First-principles data

Calculations on TiNi3 (Fmmm) with PET-OMat-S (machine-learned potential) yield a volume of 11.7 Å^3/atom. In experiments on TiNi3 (P63/mmc), the volume is 11.67 Å³/atom (diffraction).
With r2SCAN, we obtain for SnCuY (P63mc, hexagonal) a volume of 21.5 Å^3/atom.
Calculations on SnCaF6 (Fm-3m, cubic) with r2SCAN-L yield a volume of 18.7 Å^3/atom.
Calculations on GaAuMg (F-43m, cubic) with HISS yield a volume of 20.0 Å^3/atom. As measured, GaAuMg (P-62m) has a volume of 17.62 Å³/atom (296 K, diffraction).